{"compound": "Rb2K2OI2", "space_group": "I4/mmm", "method": "r2SCAN+rVV10", "bulk modulus [GPa]": 17}
{"compound": "CaAgF₃", "space_group": "R3c", "method": "r2SCAN", "density [g/cm³]": 4.39, "energy above competing phases [meV/atom]": 75, "cohesive energy [eV/atom]": 4.45}
{"compound": "HfZr₂C₃", "space_group": "P-3m1", "method": "r2SCAN", "shear modulus [GPa]": 179, "Young's modulus [GPa]": 428}
{"compound": "Heusler Fe₂TiSi", "system": "(331) face, no spin", "method": "r2SCAN", "surface energy [J/m2]": 3.34}
{"compound": "ZrSiO₄", "space_group": "I4₁/amd", "method": "AFQMC on cohesion (against r2SCAN)", "correction by AFQMC to the cohesive energy [eV per atom]": 0.08}
{"compound": "Mg₂GaSbN₄", "space_group": "Pc", "method": "the Wannier-Mott model (on r2SCAN's masses and permittivity)", "remark": "by the Wannier-Mott model", "calculated binding energy of the exciton that the optical gap counts [eV]": 0.08}
{"compound": "PdF2-type MgF₂", "method": "HSE06", "calculated least direct gap [eV]": 9.39, "expt.": "MgF2 (P42/mnm): band gap = 12.4 eV (reflectance)"}
{"compound": "MgBeTe₂", "space_group": "I-42d", "method": "r2SCAN+rVV10", "bulk modulus [GPa]": 48}
{"compound": "ZrMn₆GaSn₅", "space_group": "P-6m2", "method": "r2SCAN", "volume [Å³/atom]": 18.1}
{"compound": "Ba₄OCl₆", "space_group": "P6₃mc", "method": "r2SCAN", "formation energy [eV/atom]": -2.98}
{"compound": "Cs₂NaVO₄", "space_group": "P2₁/m", "method": "HSE06", "calculated least direct gap [eV]": 5.67, "calculated band gap with spin-orbit coupling [eV]": 5.58}
{"compound": "FeCo₄Ga", "space_group": "C2/m", "method": "r2SCAN", "density [g/cm³]": 8.71, "energy above competing phases [meV/atom]": 57, "cohesive energy [eV/atom]": 4.52, "states at Fermi level [per eV per atom]": 0.68}